Simulation summary

Mo9S2 (I4/mmm, No. 139) | r²SCAN+rVV10 | mean atomic volume 16 Å³/atom
Cu3Ir (P2/c, No. 13) | r2SCAN | mean atomic volume 12 Å³/atom
K6MgO4 (P63mc, No. 186) | r2SCAN | mean atomic volume 18 Å³/atom
cubic molybdenum monocarbide | r2SCAN | mean atomic volume 10 Å³/atom
Ni5Ta (Cmmm, No. 65) | r2SCAN | mean atomic volume 11 Å³/atom
Cr2B (I4/mcm) | PBEsol | mean atomic volume 9 Å³/atom [observed: volume 9.67 Å³/atom (diffraction)]
F7H11Mn4O10 (P-1, No. 2) | r²SCAN+rVV10 | mean atomic volume 9 Å³/atom
Co2Nb3Ni2Sn4V (Cmm2, No. 35) | r2SCAN | mean atomic volume 17 Å³/atom
NaO3Tc (Pnma, No. 62) | r2SCAN | mean atomic volume 11 Å³/atom
LiAl7As6S2 (Pmc21) | r²SCAN+rVV10 | mean atomic volume 22 Å³/atom
F2Hf3O5 (P-1, No. 2) | r2SCAN | mean atomic volume 12 Å³/atom
Mg5Pd4Sb4 (P-43m) | r2SCAN | mean atomic volume 20 Å³/atom